* hexagonal cadmium selenide, +3% uniaxial strain along [0001]: Stillinger-Weber (force field) volume 28.1 Å³/atom [measured: unstrained CdSe (P63mc): volume = 28.05 Å³/atom (diffraction)]